Computed values

| compound | space group | case | observed | method | remark | result |
|---|---|---|---|---|---|---|
| WPt₂Cu intermetallic | P4/mmm | - | - | DFT (r2SCAN) | - | resistivity from phonons at 300 K (in the basal plane) 11.20 μΩ cm; resistivity from phonons at 300 K (along c) 10.93 μΩ cm; electron-phonon coupling constant λ 0.362; electrons' mean free path at 300 K 12.64 nm |
| Y₂Pt₂Zn intermetallic | Immm | - | - | hybrid DFT (HSE06) | doubtful: it includes the strain energy of another functional's geometry | formation energy -1.2 eV/atom |
| MgPt₂In intermetallic | Cmcm | - | - | HISS | - | volume 16 Å³/atom |
| WAlSeS3 | Amm2 | - | - | SevenNet-l3i5 (machine-learned potential) | - | formation energy -0.4 eV/atom |
| IrAsTe | Pmn2₁ | - | - | hybrid DFT (HSE06) | doubtful: it includes the strain energy of another functional's geometry | formation energy -0.6 eV/atom |
| ordered Mg₀.₂₅Zn₀.₇₅S | R3m | with the lattice vectors of MgZn₃Se₄ | Mg0.25Zn0.75S (alloy, P63mc): band gap 3.95 eV (film, 300 K, optical transmission) | hybrid DFT (HSE06) | - | calculated smallest direct gap 2.737 eV |
| Mg₃NbIr₄ intermetallic | P4/mmm | - | - | DFT (PBEsol) | - | bulk modulus 187 GPa |
| Cu₂ZnBr₄ (copper zinc bromide) | P4̄2m | - | - | DFT (PBEsol) | without LO-TO splitting | highest zone-center phonon frequency 207 cm-1 |